We ran r2SCAN on an isolated sheet of vanadium diselenide (on the lattice of VS2) (remark: doubtful) and found that its electronic density of states near the Fermi level (within about 0.2 eV) is 0.723 states/eV per atom. When Co₂Li₉Ca in P6/mmm is calculated with PBEsol, the magnetization M is 0.23 μB/atom. When NiMnTlF₆ in Imma is calculated with PBE+U, the magnetization M is 0.22 μB/atom. We ran LAK on WTiN₂ in P6̄m2 (at 7.5 GPa) and found that its calculated VBM–CBM gap is 0.00 eV. When Nb₃SnPb₂O₉ in P3̄m1 is calculated with PBEsol, the bulk modulus K is 195 GPa. When Na3BiSe3 in P213 (at 1 GPa) is calculated with PBE+D3(BJ), the electron band mass is 0.85 mₑ. When Cu₂NiAg in Cm is calculated with PBEsol, the mean bond length between the Ag site and its 12 nearest neighbours is 2.619 angstrom. When tetragonal lanthanum oxychloride in P4/nmm is calculated with PBE, the elastic constant C33 is 77.43 GPa, the elastic constant C44 is 27.46 GPa, the ν (Hill average) is 0.294, the isotropic aggregate V_P is 4.574 km/s, the polycrystalline shear wave velocity is 2.472 km/s and the θ_D from elastic constants is 303.3 K. We ran LDA on SnSi2 in P-3m1 and found that its heat of formation is 0.18 eV atom⁻¹. We ran PW91 on β-dichromium nitride in P3̄1m (+1.5% biaxial strain in the (0001) plane, other dimensions held) and found that its calculated VBM–CBM gap is 0.00 eV. As measured, unstrained Cr2N (P-31m) has a band gap of 0 eV (metallic, no gap). We ran PBE+D3(BJ) on VW₃S₈ in Pmm2 (+2.4% shear strain between [001] and [100]) and found that its mean NN distance is 2.374 angstrom, its shortest bond length from V to its first coordination sphere is 2.332 angstrom and its longest V bond length in the first coordination shell is 2.363 angstrom. When Cr₂SbTe₂ in P6₃/mmc is calculated with r2SCAN, the magnetization M is 1.11 μB/atom. We ran PBEsol on Li2FeO3 in Cmc21 (+2% biaxial strain in the (100) plane, other dimensions held) and found that its magnetization M is 0.00 μB/atom. When SiSn in Pmma (-0.75% biaxial strain in the (001) plane) is calculated with PET-MAD-S 1.6 (machine-learned potential), the frequency of the lowest Γ-point optical mode (negative values denote imaginary frequencies) is 77.45 cm⁻¹. When GaScYN₃ in Cm (-3% biaxial strain in the (001) plane) is calculated with PET-OMAD-S (machine-learned potential), the E(ε) − E(0) is 25.81 meV atom⁻¹ and the average in-plane stress (tensile positive) is -12.10 GPa. When Ga₆N₅P in Cm (+4.5% biaxial strain in the (001) plane) is calculated with MS2 (remark: doubtful: the gap is so narrow that the bands may be crossed or inverted), the calculated direct gap E_g,dir is 0.100 eV. When cadmium(II) sulfide in P6₃mc (on the lattice of CdSe) is calculated with MACE-MPA-0 (machine-learned potential) (remark: without LO-TO splitting), the highest optical phonon frequency at Γ is 227 cm⁻¹. As measured, CdS (F-43m) has a highest zone-centre phonon of 246 cm⁻¹ (film, 4.1 nm, 100 K, in situ resonant Raman). When Sn₃GeO₈ in Cmmm is calculated with WC, the electron band mass is 0.16 mₑ. We ran r2SCAN on hexagonal barium hydride and found that its heat of formation is -0.62 eV atom⁻¹. Experiment gives BaH2 (Pnma) a formation enthalpy of -40.9 kcal/mol (298 K). When a sheet of CoC2N2S2 is calculated with LDA, the magnetization M is 0.14 μB/atom. When NiSi2 in Fm-3m (at 6 GPa) is calculated with RPBE, the electronic density of states near the Fermi level (within about 0.2 eV) is 0.284 states/eV per atom and the mean Fermi speed is 6.488 10⁵ m/s. We ran PBE on Al₄Pd₄CoBa₂ in Cmce and found that its maximum local spin moment is 0.000 μB. When NiCoFe₂ in Cm (at 2.5 GPa) is calculated with PBE, the magnetization M is 1.84 μB/atom. We ran PET-OMAD-S (machine-learned potential) on SnInAg₆ in P4/mmm and found that its V/N is 18.0 Å^3/atom.